Computed values

[vdW-DF3-opt2] NbAu2 (#191): heat of formation = -0.17 eV per atom
[rev-vdW-DF2] RbCu2VS4 (Ama2): heat of formation = -0.88 eV per atom
[revPBE+D3] monoclinic W18O49: heat of formation = -1.98 eV per atom [experiment: formation enthalpy -13800 kJ/mol (monoclinic)]
[PBE+D3] RbY(TeO3)2 (#62): heat of formation = -1.93 eV per atom
[HSE06 hybrid DFT] K2Mg(CO3)2 (#166): heat of formation = -1.96 eV per atom
[HSE06, corrected for spin-orbit coupling] cubic Hf3N4 (I-43d): heat of formation = -1.65 eV per atom
[HSE06 hybrid DFT] cubic BaTiO3 (Pm-3m): heat of formation = -3.22 eV per atom [experiment: BaTiO3 (P4mm): formation enthalpy -1659.8 kJ/mol (298 K)]
[SCAN] BaCuTeF (#129): heat of formation = -2.12 eV per atom
[r²SCAN, corrected for spin-orbit coupling] tetragonal CsPb2Br5: heat of formation = -1.28 eV per atom
[HSE06 hybrid DFT] KNb3O8 (#63): heat of formation = -2.72 eV per atom
[GGA-PBE] cubic CaZrO3: heat of formation = -3.11 eV per atom [experiment: CaZrO3 (Pnma): formation enthalpy -1776 kJ/mol (powder, 298.15 K, hydrofluoric acid solution calorimetry)]
[HSEsol] GdScS3 (Pnma): heat of formation = -2.27 eV per atom